IrCu₅ in #12 was studied in SevenNet-0 (machine-learned potential), where its atomic volume equals 12.4 Å³ per atom.
SiMo in #221 was studied in PBE, where its atomic volume equals 14.1 Å³ per atom.
zinc blende copper monochloride (+1.5% (110) biaxial strain) was studied in PBEsol, where its atomic volume equals 19.0 Å³ per atom. When unstrained CuCl (F-43m) is measured, the volume is 19.90 Å³/atom (diffraction).
Within PBEsol, BaCaBi in I4/mmm is found to have an atomic volume of 36.1 Å³ per atom.